First-principles data

Compound & Symmetry & System & Functional & Theoretical minimum direct energy gap [eV] & observed \\
\hline
HfSnS$_{4}$ & P$\bar{3}$m1, #164 & -0.8% isotropic strain within the (0001) plane & LDA & 1.419 & - \\
GeSiO4 & Ima2 & at 3 GPa & PBEsol & 4.296 & - \\
cubic perovskite RbZnF3 & Pm-3m & +1% biaxial strain in the (111) plane & GW (G₀W₀@PBE) & 7.775 & - \\
In3Se2S & - & sheet & HSE06@PBE & 2.378 & - \\
PbSrZr$_{2}$O$_{6}$ & Amm2, #38 & - & r2SCAN & 4.096 & - \\
In$_{3}$Al$_{5}$N$_{8}$ & Pm, #6 & at the lattice parameters of Ga$_{3}$Al$_{5}$N$_{8}$ & HSE06 & 3.467 & - \\
NaKNb$_{2}$O$_{6}$ & R3, #146 & - & HSEsol & 3.500 & - \\
HfZrO4 & P-4m2 & - & PBE0 & 6.821 & - \\
ScMg2Se3F & P-6m2 & +1.5% biaxial strain in the (0001) plane & HSE06 & 2.643 & - \\
In$_{4}$N$_{3}$F$_{3}$ & C2, #5 & at the lattice parameters of Sc$_{4}$N$_{3}$F$_{3}$ & PBE & 0.266 & - \\
LiNbO$_{2}$ & P6$_{3}$/mmc, #194 & under 4.5 GPa & HSE06@PBE & 2.443 & - \\
WMo$_{3}$Te$_{8}$ & Pmm2, #25 & -1.6% isotropic strain within the (010) plane & HSE06@PBE & 1.217 & - \\
cubic perovskite BaZrO$_{3}$ & - & +2% biaxial strain in (111), no Poisson relaxation & GW (G₀W₀@PBEsol) & 4.718 & unstrained BaZrO3 (cubic perovskite, Pm-3m): smallest direct gap = 4.86 eV (UV-visible transmittance) \\
Hf$_{3}$ZrO$_{8}$ & P$\bar{4}$m2, #115 & - & PBE & 4.358 & - \\
Sr-fresnoite (Sr$_{2}$TiSi$_{2}$O$_{8}$) & - & - & HSEsol & 5.938 & - \\
YScInN$_{3}$ & Cm, #8 & +1.5% [001]/[010] shear strain & LDA & 1.194 & - \\
defect chalcopyrite ZnGa$_{2}$S$_{4}$ & I$\bar{4}$, #82 & - & HSE06@PBE & 3.546 & - \\
Cu$_{2}$InGaSe$_{4}$ & I$\bar{4}$, #82 & - & HSEsol & 0.999 & - \\
Zn3GeO4 & R3m & - & HSE03 & 1.712 & - \\
HgZnS$_{2}$ & P6$_{3}$mc, #186 & under 4.5 GPa & r2SCAN & 0.903 & - \\
In$_{3}$Li$_{5}$O$_{4}$ & Pm, #6 & - & PBE & 0.621 & - \\
Li$_{2}$WO$_{4}$ & Fd$\bar{3}$m, #227 & - & PBE & 4.722 & - \\
Y$_{6}$ScAlN$_{8}$ & C2/m, #12 & - & r2SCAN & 0.921 & - \\
GeSe$_{2}$ & Ibam, #72 & at the lattice parameters of SiSe$_{2}$ & PBE+D3 & 0.923 & unstrained GeSe2 (P21/c): band gap = 2.5 eV (crystalline) \\